Calculated properties

La$_{6}$ZnIn$_{5}$ (Cmmm); AM05 (remark: doubtful: it includes the strain energy of another functional's geometry); energy of formation: -0.44 eV/atom
Cu$_{3}$AgP$_{4}$Se$_{4}$ (Pm); DFT (r2SCAN); energy of formation: -0.15 eV/atom
CaNb$_{2}$O$_{6}$ (C2/m); DFT (r2SCAN); energy of formation: -3.11 eV/atom; vs lab value: CaNb2O6 (Pbcn): formation enthalpy = -2664 kJ/mol (powder, 298.15 K)
Mg4AsSe2I (I-4); hybrid DFT (HSE06); energy of formation: -1.10 eV/atom